Simulation summary

According to r²SCAN, tetragonal Cu1 O4 Sr2 Zn1 [#123] ((001)-plane biaxial strain: +1%) (remark: without LO-TO splitting) has a maximum zone-center phonon frequency (no LO-TO splitting) of 764 cm-1.
At the HSE level, Ti4Si2CN [P-3m1] (remark: without LO-TO splitting) shows a maximum zone-center phonon frequency (no LO-TO splitting) of 673 cm-1.
According to PET-MAD-S 1.6+D3(BJ) (machine-learned potential), monoclinic As1 Cl1 Se1 [#12] (remark: without LO-TO splitting) has a maximum zone-center phonon frequency (no LO-TO splitting) of 271 cm-1.
At the MACE-MPA-0 (machine-learned potential) level, Al4NP3 [Amm2] (remark: without LO-TO splitting) shows a maximum zone-center phonon frequency (no LO-TO splitting) of 548 cm-1.
At the HSE level, tetragonal Ag1 C2 K1 [#123] ((110)-plane biaxial strain: -1.5%) (remark: without LO-TO splitting) shows a maximum zone-center phonon frequency (no LO-TO splitting) of 2090 cm-1. In experiments on unstrained Ag1 C2 K1 (P4/mmm), the highest zone-centre phonon is 1963 cm⁻¹ (Raman).
At the GGA-PBEsol level, Ca3AsF3 [P21/m] (remark: without LO-TO splitting) shows a maximum zone-center phonon frequency (no LO-TO splitting) of 456 cm-1.
According to HSE, A15 Ta$_{3}$Au ((001)-plane biaxial strain: -0.5%) (remark: without LO-TO splitting) has a maximum zone-center phonon frequency (no LO-TO splitting) of 254 cm-1.
At the PET-MAD-S 1.6 (machine-learned potential) level, monoclinic Ag2 Au2 Se4 Th1 [#12] (remark: without LO-TO splitting) shows a maximum zone-center phonon frequency (no LO-TO splitting) of 186 cm-1.
At the r²SCAN level, rhombohedral Au2 Cl6 Cs1 Rh1 [#148] (external pressure of 6 GPa) (remark: without LO-TO splitting) shows a maximum zone-center phonon frequency (no LO-TO splitting) of 371 cm-1.
At the HISS level, SrHfPt2 [P4/mmm] (remark: without LO-TO splitting) shows a maximum zone-center phonon frequency (no LO-TO splitting) of 155 cm-1.
According to PET-MAD-S 1.6 (machine-learned potential), ZnBe4S2Se3 [Imm2] (remark: without LO-TO splitting) has a maximum zone-center phonon frequency (no LO-TO splitting) of 607 cm-1.
At the PET-OMAD-S (machine-learned potential) level, double perovskite Ba$_{2}$ScSbO$_{6}$ (remark: without LO-TO splitting) shows a maximum zone-center phonon frequency (no LO-TO splitting) of 725 cm-1.
At the r²SCAN level, rhombohedral Al2 As3 Ga1 [#146] (keeping the Al$_{2}$GaP$_{3}$ lattice) (remark: without LO-TO splitting) shows a maximum zone-center phonon frequency (no LO-TO splitting) of 412 cm-1.
At the HSE level, monoclinic Ni1 V1 [#11] (uniaxial [010] strain of +1.6%) (remark: without LO-TO splitting) shows a maximum zone-center phonon frequency (no LO-TO splitting) of 295 cm-1.
According to GGA-PBEsol, rhombohedral C3 Mo4 [#160] (remark: without LO-TO splitting) has a maximum zone-center phonon frequency (no LO-TO splitting) of 690 cm-1.
At the GGA-PBEsol level, orthorhombic Mo3 N2 W1 [#25] (uniaxial [001] strain of +2%) (remark: without LO-TO splitting) shows a maximum zone-center phonon frequency (no LO-TO splitting) of 572 cm-1.
At the GGA-PBEsol level, tetragonal Au1 In1 Ni2 [#119] (remark: without LO-TO splitting) shows a maximum zone-center phonon frequency (no LO-TO splitting) of 207 cm-1.
According to r²SCAN, orthorhombic Pt1 Rh2 Zn1 [#65] (remark: without LO-TO splitting) has a maximum zone-center phonon frequency (no LO-TO splitting) of 241 cm-1.
At the MACE-MPA-0 (machine-learned potential) level, MgV4AlC2 [P-6m2] (remark: without LO-TO splitting) shows a maximum zone-center phonon frequency (no LO-TO splitting) of 578 cm-1.
According to PET-OMAD-S (machine-learned potential), Y2ScAlN4 [R3m] (remark: without LO-TO splitting) has a maximum zone-center phonon frequency (no LO-TO splitting) of 647 cm-1.
According to SevenNet-l3i5 (machine-learned potential), monoclinic O8 P2 Sr1 Zr1 [#12] (remark: without LO-TO splitting) has a maximum zone-center phonon frequency (no LO-TO splitting) of 1143 cm-1.
According to r²SCAN, ceria (CeO$_{2}$) (remark: without LO-TO splitting) has a maximum zone-center phonon frequency (no LO-TO splitting) of 435 cm-1. Experimentally, it has a highest zone-centre phonon of 465 cm⁻¹ (fluorite).
According to rVV10, InGaSe2Te [Cm] (-0.75% biaxial strain in the (001) plane) (remark: without LO-TO splitting) has a maximum zone-center phonon frequency (no LO-TO splitting) of 271 cm-1.
According to SOGGA, tetragonal Au1 Ga1 Te2 [#122] (keeping the AuInTe$_{2}$ lattice) (remark: without LO-TO splitting) has a maximum zone-center phonon frequency (no LO-TO splitting) of 170 cm-1.
At the r²SCAN level, Ag2In2TeSe3 [C2] (remark: without LO-TO splitting) shows a maximum zone-center phonon frequency (no LO-TO splitting) of 203 cm-1.
At the GGA-PBEsol level, tetragonal Pt2 Si2 Ti1 Zr1 [#115] (remark: without LO-TO splitting) shows a maximum zone-center phonon frequency (no LO-TO splitting) of 351 cm-1.
At the GGA-PBEsol level, monoclinic C2 Ta1 V1 W2 [#8] (remark: without LO-TO splitting) shows a maximum zone-center phonon frequency (no LO-TO splitting) of 759 cm-1.
At the r²SCAN level, ScAlSi2O7 [C2] (on the lattice of LuAlSi2O7) (remark: without LO-TO splitting) shows a maximum zone-center phonon frequency (no LO-TO splitting) of 1072 cm-1.
According to PET-MAD-S 1.6+D3(BJ) (machine-learned potential), NaInSTe [Cc] (remark: without LO-TO splitting) has a maximum zone-center phonon frequency (no LO-TO splitting) of 322 cm-1.
According to GGA-PBEsol, tetragonal Ga3 Ni2 Ru1 [#123] (remark: without LO-TO splitting) has a maximum zone-center phonon frequency (no LO-TO splitting) of 244 cm-1.
At the r²SCAN level, La10MgCd [I4/mmm] (remark: without LO-TO splitting) shows a maximum zone-center phonon frequency (no LO-TO splitting) of 194 cm-1.
At the rVV10 level, monoclinic Pt1 S2 Se1 Sn1 [#12] (remark: without LO-TO splitting) shows a maximum zone-center phonon frequency (no LO-TO splitting) of 346 cm-1.